Computed values

formula & space group & functional & cell volume per atom [Å^3/atom] & experiment \\
\hline
rhombohedral Rb2PbU3S8 & No. 160 & r2SCAN+rVV10 & 32.3 & - \\
hexagonal ZrFe6Sn6 & No. 191 & r²SCAN & 17.1 & - \\
tetragonal BaMnGe & No. 129 & r²SCAN & 26.9 & volume = 26.73 Å³/atom (diffraction) \\
Tb5Ga3 & I4/mcm & r²SCAN & 25.8 & - \\
tetragonal TiNbCu2Ge4 & No. 99 & r²SCAN & 15.0 & - \\
orthorhombic MgV3O7 & No. 62 & r2SCAN+U & 12.0 & - \\
rhombohedral Ce3Nd4SmN8 & No. 166 & r²SCAN & 16.6 & - \\
rhombohedral Na2Mn2Cl3F3 & No. 155 & r2SCAN+U & 18.1 & - \\
La2Rh4SnSb3 & P-4m2 & r²SCAN & 21.7 & - \\
trigonal Cs3TlCr2Br9 & No. 164 & r2SCAN+U+rVV10 & 33.0 & - \\
triclinic CoIn2 & No. 2 & r²SCAN & 18.5 & CoIn2 (Fddd): volume = 18.46 Å³/atom (diffraction) \\
cubic SrRh4Sb12 & No. 204 & r²SCAN & 24.4 & - \\
orthorhombic ErRuSi & No. 62 & r²SCAN & 17.4 & - \\
orthorhombic Ca2Au4Al5 & No. 69 & r²SCAN & 19.9 & - \\
orthorhombic Ni4GaB & No. 71 & r²SCAN & 10.2 & - \\
Sc6PdIn5 & Cmmm & r²SCAN & 21.5 & - \\
triclinic Ni2Cu3Al3 & No. 2 & r²SCAN & 12.0 & - \\
tetragonal Cr2Mn3Al & No. 123 & r²SCAN & 14.2 & - \\
tetragonal Sr4YSe5 & No. 87 & r2SCAN+rVV10 & 28.6 & - \\
tetragonal RbCaBr2F & No. 123 & r2SCAN+rVV10 & 28.8 & - \\
Ba3Zn2 & P4/mbm & r²SCAN & 40.1 & - \\
monoclinic nitryl hexafluoroarsenate & No. 12 & r2SCAN+rVV10 & 12.0 & - \\
tetragonal Y2Pt3InAl4 & No. 115 & r²SCAN & 19.1 & - \\
tetragonal MgZnGa5 & No. 123 & r²SCAN & 18.0 & - \\